When InNa2Tl in F-43m is calculated with PET-OMat-S (machine-learned potential), the shear modulus (Hill average) is 6.45 GPa, the Young's modulus (Hill average) is 17.11 GPa, the elastic constant C11 is 19.07 GPa, the elastic constant C12 is 15.00 GPa, the elastic constant C44 is 13.26 GPa and the Poisson's ratio (Hill average) is 0.326. We ran r2SCAN on tetragonal hafnium oxide and found that its shear modulus (Hill average) is 64.31 GPa, its Young's modulus (Hill average) is 174.5 GPa, its elastic constant C11 is 396.0 GPa, its elastic constant C12 is 247.2 GPa and its elastic constant C13 is 71.84 GPa. In the lab, HfO2 (P21/c) shows a shear modulus of 109.2 GPa (powder, sonic resonance at room temperature). In the lab, HfO2 (monoclinic, P21/c) shows a Young's modulus of 240 GPa (298 K). When Cu3Ni in Pm-3m is calculated with MACE-MPA-0 (machine-learned potential), the shear modulus (Hill average) is 54.20 GPa, the Young's modulus (Hill average) is 143.9 GPa, the elastic constant C11 is 170.8 GPa, the elastic constant C12 is 123.2 GPa, the elastic constant C44 is 93.11 GPa and the Poisson's ratio (Hill average) is 0.328. When ordered W0.25Mo0.75N in P-3m1 is calculated with PET-OMat-S (machine-learned potential), the shear modulus (Hill average) is 201.4 GPa, the Young's modulus (Hill average) is 509.0 GPa, the elastic constant C11 is 592.7 GPa, the elastic constant C12 is 240.3 GPa, the elastic constant C13 is 212.1 GPa and the elastic constant C33 is 725.6 GPa. We ran SevenNet-0 (machine-learned potential) on Mg2SnSiAs4 in I-4 and found that its shear modulus (Hill average) is 14.70 GPa, its Young's modulus (Hill average) is 39.87 GPa, its elastic constant C11 is 62.96 GPa, its elastic constant C12 is 40.86 GPa, its elastic constant C13 is 38.28 GPa and its elastic constant C33 is 56.70 GPa. When Hf2O8VZr in C2/m is calculated with MACE-MPA-0 (machine-learned potential), the shear modulus (Hill average) is 89.81 GPa, the Young's modulus (Hill average) is 239.7 GPa, the Poisson's ratio (Hill average) is 0.334, the longitudinal speed of sound in a polycrystal is 6.657 km/s, the transverse speed of sound in a polycrystal is 3.320 km/s and the elastic Debye temperature is 504.1 K. We ran MACE-MPA-0 (machine-learned potential) on AlGaSe3 in Cm and found that its shear modulus (Hill average) is 19.50 GPa, its Young's modulus (Hill average) is 51.92 GPa, its Poisson's ratio (Hill average) is 0.331, its longitudinal speed of sound in a polycrystal is 4.013 km/s, its transverse speed of sound in a polycrystal is 2.017 km/s and its elastic Debye temperature is 236.4 K. When Ni2Pd2PtSi3 in Pm is calculated with PET-OMat-S (machine-learned potential), the shear modulus (Hill average) is 33.98 GPa and the Young's modulus (Hill average) is 94.62 GPa.